{"formula": "BaNb2O6", "sg": "Pbam", "case": "(100) surface, 6.1 Å film", "xc": "r2SCAN+D3(BJ)-ATM", "E_surf [J m-2]": 0.93}
{"formula": "AuPb3", "sg": "I-42m", "case": "(110) surface, 8.5 Å slab", "experiment": "bulk AuPb3 (I-42m): band gap 0 eV (a metal, no gap)", "xc": "DFT-LDA", "theoretical bandgap [eV]": 0.00}
{"formula": "β-NaFeO2-type lithium thioindate", "case": "(100) surface, 10.3 Å slab", "experiment": "bulk LiInS2 (Pna21): band gap 3.56 eV (298 K)", "xc": "optB88-vdW", "theoretical smallest valence-to-conduction band gap at the same k-point [eV]": 1.708}
{"formula": "HfTi2NbN4", "sg": "P4mm", "case": "arsenic substituting for nitrogen (next to 1 Hf, 4 Nb and 1 Ti), substitution level 1/16", "xc": "hybrid DFT (HSE06)", "substitution energy [eV]": 3.73}
{"formula": "In13Bi3", "sg": "Amm2", "case": "neutral hydrogen interstitial, 32 atoms/cell", "xc": "DFT (PBEsol)", "DOS within ~0.4 eV of EF [states/eV per atom]": 0.463}
{"formula": "In4NP2As", "sg": "Pmm2", "case": "antimony substituting for nitrogen, substitution level 1/4", "xc": "DFT-LDA", "DOS within ~0.4 eV of EF [states/eV per atom]": 0.077}
{"formula": "MnVB6", "sg": "Cm", "xc": "DFT (PBEsol)", "DOS within ~0.4 eV of EF [states/eV per atom]": 0.303, "spin polarisation near the Fermi level [%]": 1.97, "G_VRH [GPa]": 215.3, "isotropic Young's modulus in the Voigt–Reuss–Hill (VRH) scheme [GPa]": 513.3, "highest Γ-point phonon frequency of the simulation cell [cm⁻¹]": 947.7, "largest atomic spin magnetic moment [μ_B]": 0.721}
{"formula": "Ga3Al2PAs4", "sg": "Cm", "xc": "hybrid DFT (HSE06)", "theoretical bandgap [eV]": 2.04}
{"formula": "K3Au3As2", "sg": "R-3m", "xc": "PBEsol+D3", "volume per atom [A^3/atom]": 25.5}
{"formula": "Au3Ag7", "sg": "C2/m", "case": "(110) surface, 7.8 Å film", "xc": "DFT-LDA", "vacuum work function [eV]": 4.52}
{"formula": "CaRuO3 (calcium ruthenium trioxide)", "sg": "R-3c", "case": "(11-20) surface, 11.0 Å slab", "xc": "hybrid DFT (HSE06)", "net magnetic moment μ [Bohr magnetons per atom]": 0.40}
{"formula": "CdHgGeSiP4", "sg": "I-4", "xc": "hybrid DFT (HSE06)", "volume per atom [A^3/atom]": 21.8}
{"formula": "Nb3VRu4", "sg": "P4/mmm", "case": "neutral niobium-site vacancy (12-fold site), 32 atoms/cell", "xc": "TM", "DOS within ~0.4 eV of EF [states/eV per atom]": 0.916}
{"formula": "RbKPdBr4", "sg": "Pmmm", "xc": "RS-DDH", "theoretical largest gap near EF [eV]": 4.074, "theoretical occupied-unoccupied gap [eV]": 4.074}
{"formula": "Ti10Al3Sb3", "sg": "P-62m", "case": "tin substituting for antimony, substitution level 1/6", "xc": "SCAN+rVV10", "remark": "doubtful: it includes the strain energy of another functional's geometry", "substitution energy [eV]": 0.43}
{"formula": "L12 SnNi3", "experiment": "volume 13.03 Å³/atom (diffraction)", "xc": "PET-OMat-S (machine-learned potential)", "volume per atom [A^3/atom]": 12.9}
{"formula": "TaIr", "sg": "Pmma", "case": "(001) surface, 4.8 Å slab", "xc": "DFT (r2SCAN)", "remark": "doubtful", "vacuum work function [eV]": 4.55}
{"formula": "CsBaIrH6", "sg": "F-43m", "case": "(110) surface, 11.7 Å slab", "xc": "rSCAN", "ionisation energy [eV]": 4.23}
{"formula": "MnNiV2O7", "sg": "C2", "xc": "DFT (PBEsol)", "remark": "not the ground state", "theoretical bandgap [eV]": 0.00}
{"formula": "La2CuAl6Si4", "sg": "R-3m", "case": "(10-11) surface, 10.8 Å slab", "xc": "DFT (PBEsol)", "E_surf [J m-2]": 1.24}
{"formula": "Sc6PtSe5", "sg": "C2/m", "case": "neutral selenium-site vacancy (site 3 of 3), 36 atoms/cell", "xc": "HLE17", "DOS within ~0.4 eV of EF [states/eV per atom]": 0.695}
{"formula": "Hf2Ta3V2C7", "sg": "R3m", "xc": "DFT (r2SCAN)", "DOS within ~0.4 eV of EF [states/eV per atom]": 0.339}
{"formula": "Au3Ge2", "sg": "P-1", "case": "(010) surface, 10.5 Å slab", "xc": "DFT-LDA", "remark": "doubtful: it includes the strain energy of another functional's geometry", "E_surf [J m-2]": 0.92}
{"formula": "Rb2Ag2ZrSe2Te2", "sg": "C2", "case": "neutral tellurium on the silver site (site 2 of 2), 36 atoms/cell", "xc": "hybrid DFT (HSE06)", "average outward relaxation of the first-neighbor shell around the defect [Å]": 0.382, "maximum host-atom displacement [Å]": 0.511}